PBE predicts that monoclinic gallium(III) oxide has a mean atomic volume of 11.0 A^3/atom. When it is measured, the volume is 10.44 Å³/atom (273 K, diffraction). PBEsol predicts that ordered NaMnP0.5As0.5 (space group P4mm, no. 99) (ferromagnetic (100) planes stacked antiferromagnetically) has a mean atomic volume of 18.1 A^3/atom. PBEsol gives CSi7 (space group R3m, no. 160) a mean atomic volume of 17.5 A^3/atom. MACE-MPA-0 (machine-learned potential) predicts that Al2Ga2La3Cl (space group Cm, no. 8) (-0.8% strain applied along the [010] axis) has a mean atomic volume of 24.7 A^3/atom. SevenNet-0+D3(BJ) (machine-learned potential) predicts that ordered Ge0.5Si0.5C (space group P-4m2, no. 115) ((001) biaxial strain, ε = -2.25%) has a mean atomic volume of 10.9 A^3/atom. PBE predicts that MnS (space group P63/mmc) (-2.4% uniaxial strain along [0001]) has a mean atomic volume of 15.9 A^3/atom. As measured, unstrained MnS (F-43m) has a volume of 21.95 Å³/atom (diffraction). PBEsol predicts that Pd2BaCSe (space group P4mm, no. 99) has a mean atomic volume of 18.8 A^3/atom. r²SCAN gives aluminum arsenide a mean atomic volume of 22.9 A^3/atom. As measured, it has a volume of 22.67 Å³/atom (diffraction). PBE+D3 predicts that CdHgBr4 (space group P-4m2) (-0.75% biaxial strain in the (001) plane) has a mean atomic volume of 33.5 A^3/atom. PET-OMat-S (machine-learned potential) gives InAuPdZr (space group P4mm, no. 99) a mean atomic volume of 19.8 A^3/atom. PET-OMat-S (machine-learned potential) gives Co4FeDy (space group P-6m2, no. 187) a mean atomic volume of 13.9 A^3/atom. CHGNet 0.3.0 (machine-learned potential) predicts that Si3GeC2 (space group Cc) (-2.4% biaxial strain in the (001) plane) has a mean atomic volume of 12.9 A^3/atom.